First-principles data

[r2SCAN + SOC] Bi4TeS5 (C2/m), electrons as charge carriers (remark: The undoped crystal's own electrons and holes change the coefficient by 10 μV/K or more up to 10¹⁸ per cm³ at 300 K, up to 10¹⁹ at 600 K and up to 10²⁰ at 900 K, and the second set's often at heavier doping and lower temperature too. Those values hang on the gap, and on giving electrons and holes the same relaxation time. r2SCAN usually makes a gap too narrow. HSE06 gives these bands a gap of 0.33 eV): maximum power factor divided by relaxation time at 900 K = 37 ×10¹⁰ W/(m K² s)
[r2SCAN + SOC] SrGd2F8 (C2/m): MAE per unit volume = 0.20 MJ/m³, anisotropy energy E_ani = 0.095 meV per magnetic atom
[r2SCAN + SOC] ZrS3 (Cmcm) (remark: The undoped crystal's own electrons and holes change the coefficient by 10 μV/K or more up to 10¹⁸ per cm³ at 900 K, and the second set's often at heavier doping and lower temperature too. Those values hang on the gap, and on giving electrons and holes the same relaxation time. r2SCAN usually makes a gap too narrow. HSE06 gives these bands a gap of 1.82 eV): σaa/τ at zero doping and T = 600 K = 2.1e-05 ×10¹⁸ per Ω m s, intrinsic electrical conductivity in the b direction divided by the relaxation time at 600 K = 4.5e-06 ×10¹⁸ per Ω m s, conductivity-to-relaxation-time ratio (undoped, c direction, 600 K) = 7.5e-05 ×10¹⁸ per Ω m s
[r2SCAN+rVV10] Ba3Sr2As3 (P63/mcm): ΔHf = -1.27 eV per atom
[HSE06 + SOC] Al0.9375In0.0625N/Ga0.8125In0.1875N heterojunction, strained to GaN (0001) (remark: this method failed a lab check: barrier for holes): VBO (Al0.9375In0.0625N relative to Ga0.8125In0.1875N) = -0.703 eV
[r2SCAN with HSE06 band edges] R-Nb2O5 (C2/m), Pm atom occupying a Nb lattice site (remark: further charges may be stable; 4f levels left out): (0/2−) transition level above the valence band = 1.62 eV, (0/2−) transition level below the conduction band = 2.11 eV
[r2SCAN] LaRhPdAu (Pmmm), Au-197 Moessbauer spectrometry: QS(Au) = -2.23 mm/s, electric field gradient Vzz at Au = -20.9 ×10²¹ V/m², electric field gradient asymmetry η at the gold nucleus = 0.13
[r2SCAN] KLiTiF6 (P312): K RMS displacement per axis at 0 K = 0.065 Å, Li RMS displacement per axis at 0 K = 0.093 Å, Ti RMS displacement per axis at 0 K = 0.047 Å, F RMS displacement per axis at 0 K = 0.072 Å
[r2SCAN+U] MnSnO4 (I-4m2): largest phonon band gap = 40 cm-1
[r2SCAN] Al4CON2 (I-42m): NLO coefficient d_powder = 0.40 pm/V, largest nonlinear optical coefficient d with fundamental and second harmonic polarised in the same direction = 0.55 pm/V, Miller's ratio = 0.008 pm/V
[r2SCAN+rVV10] CsYb3Se4 (P63/mmc): electric field gradient Vzz at Cs = -16.7 ×10²¹ V/m², electric field gradient asymmetry η at the cesium nucleus = 0.00, absolute value of eQV_zz/h at the cesium nucleus = 1.38 MHz, frequency of the uppermost Cs NQR line = 0.296 MHz
[HSE06] HgCdTe2 (Cm), Cd vacancy, crystallographic site 2a located at 0.75, 0, 0.25 (remark: further charges may be stable): (2+/0) transition level above the valence band = 0.09 eV, (2+/0) transition level below the conduction band = 0.64 eV
[r2SCAN+rVV10] Ba2Ni2Si (R-3m): electric field gradient asymmetry η at the barium nucleus = 0.00, electric field gradient asymmetry η at the silicon nucleus = 0.00
[r2SCAN] Sc2Mo3O12 (Pbcn): electron polaron effective mass = 5.4 m_0
[HSE06 + SOC] Cu2AuSbS4 (I-42m), electrons as charge carriers: Seebeck coefficient α for a doping density of 1e+18/cm³ at 300 K = -194 μV K⁻¹, Seebeck coefficient α for a doping density of 1e+19/cm³ at 300 K = -72 μV K⁻¹, Seebeck coefficient α for a doping density of 1e+20/cm³ at 300 K = -66 μV K⁻¹
[r2SCAN] Rh2Ir7Pt (P-1): electric field gradient asymmetry η at the rhodium nucleus = 0.51, electric field gradient Vzz at Pt = -1.51 ×10²¹ V/m², electric field gradient asymmetry η at the platinum nucleus = 0.95
[r2SCAN + SOC] MnCoRuSn (F-43m): orbital magnetic moment of manganese with spins along [1 −1 1] = 0.022 Bohr magnetons, orbital magnetic moment of cobalt with spins along [1 −1 1] = 0.049 Bohr magnetons, orbital magnetic moment of ruthenium with spins along [1 −1 1] = -0.002 Bohr magnetons, orbital magnetic moment of tin with spins along [1 −1 1] = -0.002 Bohr magnetons, orbital magnetic moment of manganese with spins along [110] = 0.023 Bohr magnetons
[G₀W₀@r2SCAN, plus r2SCAN's shift by spin-orbit coupling] Ag2WO4 (Pnn2), on the r2SCAN structure: calculated VBM–CBM gap = 3.19 eV; vs experimental value: optical gap 3.22 eV (at an unstated temperature, on a commercial sample)
[r2SCAN + SOC] tetradymite Bi2Te2S (remark: The undoped crystal's own electrons and holes change the coefficient by 10 μV/K or more up to 10¹⁸ per cm³ at 300 K, up to 10¹⁹ at 600 K and up to 10²⁰ at 900 K, and the second set's often at heavier doping and lower temperature too. Those values, of which some even have their sign reversed, hang on the gap, and on giving electrons and holes the same relaxation time. r2SCAN usually makes a gap too narrow. HSE06 gives these bands a gap of 0.18 eV): conductivity-to-relaxation-time ratio (undoped, c direction, 600 K) = 0.20 ×10¹⁸ per Ω m s
[r2SCAN + SOC] FeRhIr2 (I4/mmm): local orbital moment on Fe for spin quantisation along the c axis = 0.070 Bohr magnetons, local orbital moment on Rh for spin quantisation along the c axis = 0.025 Bohr magnetons, local orbital moment on Ir for spin quantisation along the c axis = 0.003 Bohr magnetons, Rh orbital moment for magnetization along the a axis = 0.021 Bohr magnetons
[r2SCAN] Ca2PdPtZn (Imm2): electric field gradient Vzz at Pt = -31.0 ×10²¹ V/m², electric field gradient asymmetry η at the platinum nucleus = 0.87
[r2SCAN+rVV10] Sr2AuTe (Cmcm): electric field gradient Vzz at Au = 11.1 ×10²¹ V/m², electric field gradient asymmetry η at the gold nucleus = 0.88, absolute value of eQV_zz/h at the gold nucleus = 146 MHz, frequency of the uppermost Au NQR line = 82.0 MHz
[r2SCAN + SOC] Fe2NiB2 (Cmmm): MAE per unit volume = 0.54 MJ/m³, anisotropy energy E_ani = 0.073 meV per magnetic atom
[GW (G₀W₀@r2SCAN)] AgCuHgSiS4 (I-4): calculated VBM–CBM gap = 1.42 eV
[r2SCAN+rVV10] Ga2AlAsTe3 (Cm): As a-axis RMS displacement at 298 K = 0.096 Å, rms displacement u_rms of As along [010] at T = 298 K = 0.098 Å, root-mean-square displacement of arsenic along the c axis at 298 K = 0.098 Å, Te a-axis RMS displacement at 298 K = 0.105 Å, rms displacement u_rms of Te along [010] at T = 298 K = 0.121 Å, root-mean-square displacement of tellurium along the c axis at 298 K = 0.106 Å
[r2SCAN] Mn3Cr3O8 (C2/m): TCW = -232 K
[HSE06 + SOC] Se2S (P21): ratio of electrical conductivity to relaxation time along the highest-conductivity axis at 900 K without doping = 3.2e-05 ×10¹⁸ per Ω m s, undoped σ/τ along the second-best conducting axis at 900 K = 1.5e-05 ×10¹⁸ per Ω m s, smallest eigenvalue of the σ/τ tensor at zero doping and 900 K = 9.9e-06 ×10¹⁸ per Ω m s
[r2SCAN with HSE06 band edges] Ba3MgTa2O9 (P-3m1), W on Ta's site (remark: further charges may be stable): emission linewidth at 300 K for hole capture by the 0 charge state = 0.68 eV
[r2SCAN+rVV10] cubic Rb2O(111)/cubic SiC2N4(111) stack: interface separation energy = 1.22 J m⁻²
[r2SCAN] antiperovskite Fe3SnC: ħω of the lowest plasmon = 16.38 eV
[r2SCAN+rVV10] La8Ir3Te4S (R-3m): electric field gradient Vzz at Ir = -8.77 ×10²¹ V/m², electric field gradient asymmetry η at the iridium nucleus = 0.14, absolute value of eQV_zz/h at the iridium nucleus = 173 MHz, frequency of the uppermost Ir NQR line = 86.8 MHz
[r2SCAN] Ba8AuIn2 (C2/m): V/N = 45.1 Å³ per atom